First-principles data

## orthorhombic GeS (#62)
DFT-r2SCAN results
shear modulus: 19 GPa
Young's modulus (Y): 44 GPa

## CaFeNiP2 (#119)
DFT-r2SCAN results
shear modulus: 62 GPa
Young's modulus (Y): 144 GPa

## NbN (P-62m)
DFT-PBEsol results
shear modulus: 177.2 GPa
Young's modulus (Y): 446 GPa
experiment: NbN (hexagonal epsilon-NbN, P63/mmc): shear modulus 200.5 GPa (ceramic, 300 K, ultrasonic interferometry); NbN (ε, hexagonal, P63/mmc): Young's modulus 483.4 GPa

## MnSi2Th (#63)
DFT-r2SCAN results
shear modulus: 73 GPa
Young's modulus (Y): 177 GPa

## ScAlB2O6 (C2/c)
DFT-r2SCAN results
shear modulus: 159 GPa
Young's modulus (Y): 389 GPa

## Cu2O7P2 (#2)
r²SCAN+rVV10 results
shear modulus: 34 GPa
Young's modulus (Y): 88.3 GPa

## Be2ZnP2 (P-4m2)
DFT-r2SCAN results
shear modulus: 56 GPa
Young's modulus (Y): 139 GPa

## Fr2RbSb (#216)
r²SCAN+rVV10 results
shear modulus: 6 GPa
Young's modulus (Y): 16 GPa

## AlLi3Pt6 (#65)
DFT-r2SCAN results
shear modulus: 65 GPa
Young's modulus (Y): 174 GPa

## CrMnS3V (#182)
r²SCAN+rVV10 results
shear modulus: 44 GPa
Young's modulus (Y): 115 GPa

## B2BeC2 (#6)
DFT-r2SCAN results
shear modulus: 139 GPa
Young's modulus (Y): 332 GPa

## As2F13FeH3O (#62)
r²SCAN+U+rVV10 results
shear modulus: 13 GPa
Young's modulus (Y): 33 GPa

## NaCa2Se (P4/nmm)
DFT-r2SCAN results
shear modulus: 15 GPa
Young's modulus (Y): 36 GPa

## rutile VO2 (P42/mnm)
r²SCAN+U results
shear modulus: 130 GPa
Young's modulus (Y): 336 GPa

## NaO4V2 (#62)
DFT-r2SCAN results
shear modulus: 87 GPa
Young's modulus (Y): 223 GPa

## Na4Mn2Sc3RhO10 (P3m1)
DFT-r2SCAN results
shear modulus: 63 GPa
Young's modulus (Y): 159 GPa

## Ag4LiPd (#12)
DFT-r2SCAN results
shear modulus: 33 GPa
Young's modulus (Y): 88 GPa

## CuInO3 (#161)
r²SCAN+U results
shear modulus: 80 GPa
Young's modulus (Y): 206 GPa

## BiFeO3 (#198)
r²SCAN+U results
shear modulus: 46 GPa
Young's modulus (Y): 120 GPa

## H3Mn7Nb2Ta4 (#155)
DFT-r2SCAN results
shear modulus: 93 GPa
Young's modulus (Y): 227 GPa

## V2FeRuAs2 (P21/m)
DFT-r2SCAN results
shear modulus: 79 GPa
Young's modulus (Y): 201 GPa

## Ti2FeB6 (P6/mmm)
DFT-r2SCAN results
shear modulus: 217 GPa
Young's modulus (Y): 506 GPa

## Rh2Si3S3 (R-3)
DFT-r2SCAN results
shear modulus: 81 GPa
Young's modulus (Y): 202 GPa

## SeV (#166)
r²SCAN+rVV10 results
shear modulus: 53 GPa
Young's modulus (Y): 133 GPa

## CoH7Mg2 (#225)
DFT-r2SCAN results
shear modulus: 56 GPa
Young's modulus (Y): 138 GPa

## Co2MnSi5Y2 (#15)
DFT-r2SCAN results
shear modulus: 94 GPa
Young's modulus (Y): 230 GPa

## FeMn2O9Sr2Y (#14)
r²SCAN+U results
shear modulus: 95 GPa
Young's modulus (Y): 243 GPa

## Mo2O7Zn (#2)
DFT-r2SCAN results
shear modulus: 34 GPa
Young's modulus (Y): 84 GPa

## MnO2Zn (#166)
r²SCAN+U results
shear modulus: 66 GPa
Young's modulus (Y): 176 GPa

## O3V2 (#2)
r²SCAN+U results
shear modulus: 78 GPa
Young's modulus (Y): 207 GPa
experiment: O3V2 (α-Al2O3 type (trigonal), R-3c): shear modulus 80.18 GPa (single crystal, 273 K, Hill average, ultrasonic pulse)

## BeF6Mn (#5)
DFT-r2SCAN results
shear modulus: 26 GPa
Young's modulus (Y): 61 GPa

## GeSn2 (#12)
DFT-r2SCAN results
shear modulus: 31 GPa
Young's modulus (Y): 78 GPa